Simulation summary

formula & space group & case & theory & remark & result & experiment \\
\hline
BaPt₂Zn₂ & I4/mmm & - & GGA-PBEsol & - & volume per atom 20 Å³ per atom & - \\
In₂Sb₂TeS₃Se₂ & Pm & - & r²SCAN+D3(BJ) & - & average distance from S to its 4 nearest neighbors 2.774 Å; average distance from Te to its 4 nearest neighbors 2.873 Å & - \\
AlSH & P6̄m2 & - & GGA-PBEsol & - & calculated energy gap 0.0 eV & - \\
Pt₃SeS₃Te₂ & P3m1 & - & HSE06+D3(BJ) & - & calculated energy gap 0.0 eV & - \\
rock salt InN & Fm3̄m & uniaxial strain ∥ [110]: +3% & r²SCAN & - & volume per atom 13 Å³ per atom & unstrained InN (P63mc): volume = 15.39 Å³/atom (diffraction) \\
SnSi₇C₈ & R3m & - & r²SCAN & - & formation energy per atom -0.1 eV/atom & - \\
Ge₅C & P2₁ & - & HISS & doubtful: it relaxed to a cell whose proportions differ from the given one's by over 8% & calculated energy gap 0.0 eV & - \\
DyPdBi & F-43m & - & HSEsol & not the ground state; without LO-TO splitting & top zone-centre optical mode 139 cm^-1 & - \\
Sn₃TeSeI₂ & Cm & - & GGA-PBEsol & doubtful & harmonic average of the effective mass of holes over crystal directions 0.309 m0 & - \\
Cu₂In & Cmcm & at 8 GPa & WC & - & calculated energy gap 0.0 eV & - \\
rock salt CaO & Fm3̄m & +3% axial strain along [110] at fixed cross-section & TASK & - & calculated lowest direct bandgap 5.573 eV & unstrained CaO (NaCl type, Fm-3m): smallest direct gap = 6.88 eV (single crystal, 2 K, direct gap at X point) \\
C15 NbCr₂ & - & uniaxial strain ∥ [001]: -1.6% & r²SCAN & without LO-TO splitting & top zone-centre optical mode 410 cm^-1 & - \\
CsInO₂ & R3̄m & - & r²SCAN & - & volume per atom 17 Å³ per atom & - \\
Sr₃SSe₂ & P3̄m1 & uniaxial strain ∥ [11̄00]: +1% & HSE06+BSE & - & index of refraction n at a wavelength of 589 nm accounting for electron-hole attraction 2.468 & - \\
Sc₆Zn₂AlIn₃ & I4mm & - & PET-MAD-S 1.6 (machine-learned potential) & - & volume per atom 21 Å³ per atom & - \\
Fr2CuAgTiTe4 & C222 & - & GGA-PBEsol & - & volume per atom 34 Å³ per atom & - \\
CaInAlSe₄ & I4̄ & - & GGA-PBEsol & - & volume per atom 27 Å³ per atom & - \\
ScZr2N2 & Immm & - & optB86b-vdW & - & electronic DOS in a window of about ±0.2 eV centered on the Fermi energy 0.556 states/eV per atom & - \\
K₄AgCl₅ & R3̄m & - & r²SCAN+D3(BJ)-ATM & - & harmonic average of the effective mass of holes over crystal directions 2.452 m0 & - \\
Na₂SeS & P6₃mc & - & PET-OMat-S (machine-learned potential) & - & volume per atom 24 Å³ per atom & - \\
HgF & I4/mmm & at 4 GPa & DFT-LDA & doubtful: it relaxed to a cell whose proportions differ from the given one's by over 8% & lowest ω_opt(Γ) (< 0 if imaginary) 39.11 cm^-1 & - \\
Tl₂HfCl₂Br₄ & C2/m & - & PET-OMAD-S (machine-learned potential) & - & volume per atom 30 Å³ per atom & - \\
Al₄GeHfO₁₀ & Amm2 & at 5 GPa & HSE & - & calculated energy gap 6.1 eV & - \\
Sc₆Au₄AlIn & I4/mmm & - & AM05 & - & volume per atom 19 Å³ per atom & - \\
PdAlO₂ & P6₃/mmc & using the PdGaO₂ cell parameters & r²SCAN & - & ρ(300 K) 7 uOhm cm & - \\
SrRuGa3 & I4mm & - & r²SCAN & - & calculated energy gap 0.0 eV & - \\
SrO₂ & Cmcm & uniaxial strain ∥ [100]: -3% & DFT-LDA & - & calculated lowest direct bandgap 2.900 eV & - \\
Ti₃Mo₃Al₂ & Pmm2 & - & GGA-PBEsol & without LO-TO splitting & top zone-centre optical mode 346 cm^-1 & - \\
WIr & P4/mmm & - & sX-LDA & - & calculated energy gap 0.0 eV & - \\
La₃GeTe₂ & P3̄m1 & - & GGA-PBEsol & - & bulk elastic modulus 59 GPa & - \\
TaBSe & R-3m & - & DFT-LDA & - & calculated energy gap 0.0 eV & - \\
Al₅Ga₃O₁₂ & P1 & - & r²SCAN+D4 & - & static εr 13 & - \\